Computed values

According to GFN1-xTB (tight binding), α-Ti (space group #194) has a volume of 18.2 Å^3/atom. In experiments on Ti (P63/mmc), the volume is 17.64 Å³/atom (diffraction).